DFT results

HSE06 hybrid DFT run on CaSnF6 [P42/m] finished: theoretical least direct gap = 7.22 eV
HSE06+D3 run on cubic ordered In0.25Al0.75Sb [P-43m] finished: theoretical least direct gap = 1.48 eV, theoretical band gap with spin-orbit coupling = 1.25 eV, density = 4.83 g/cm³, energy above competing phases = 6 meV/atom
HSE06 hybrid DFT run on trigonal LiBaTeI [P-3m1] finished: theoretical least direct gap = 3.71 eV
HSE06 hybrid DFT run on rhombohedral MoHg7As7P6 [R3] finished: theoretical least direct gap = 0.73 eV
HSE06 hybrid DFT run on orthorhombic SrV3O9 [C222_1] finished: theoretical least direct gap = 1.57 eV
HSE06 hybrid DFT run on rhombohedral ordered Ga0.5Al1.5O3 [R3] finished: theoretical least direct gap = 6.91 eV; vs expt.: Ga0.5Al1.5O3 (alloy, R-3c): band gap = 7.88 eV (film, XPS energy-loss onset)
HSEsol run on triclinic MgCdPtO4 [P1] finished: theoretical least direct gap = 2.70 eV, theoretical band gap with spin-orbit coupling = 2.63 eV, density = 7.93 g/cm³, energy above competing phases = 21 meV/atom
HSE06 hybrid DFT run on ZnGeMoO6 [P42nm] finished: theoretical least direct gap = 2.89 eV, theoretical band gap with spin-orbit coupling = 2.89 eV, density = 5.87 g/cm³, energy above competing phases = 140 meV/atom
r2SCAN0 run on monoclinic MgTaNbO6 [Cm] finished: theoretical least direct gap = 5.32 eV, density = 6.48 g/cm³, energy above competing phases = 19 meV/atom
HSE06 hybrid DFT run on monoclinic ordered CuAlTe0.5Se1.5 [C2] finished: theoretical least direct gap = 2.12 eV, theoretical band gap with spin-orbit coupling = 2.03 eV, density = 4.86 g/cm³, energy above competing phases = 15 meV/atom
HSE06 hybrid DFT run on orthorhombic AgAl3AsPS2 [Pmc2_1] finished: theoretical least direct gap = 2.72 eV
HSE06 hybrid DFT run on orthorhombic K2Sr2NiAs2S2 [Cmcm] finished: theoretical least direct gap = 1.68 eV, theoretical band gap with spin-orbit coupling = 1.67 eV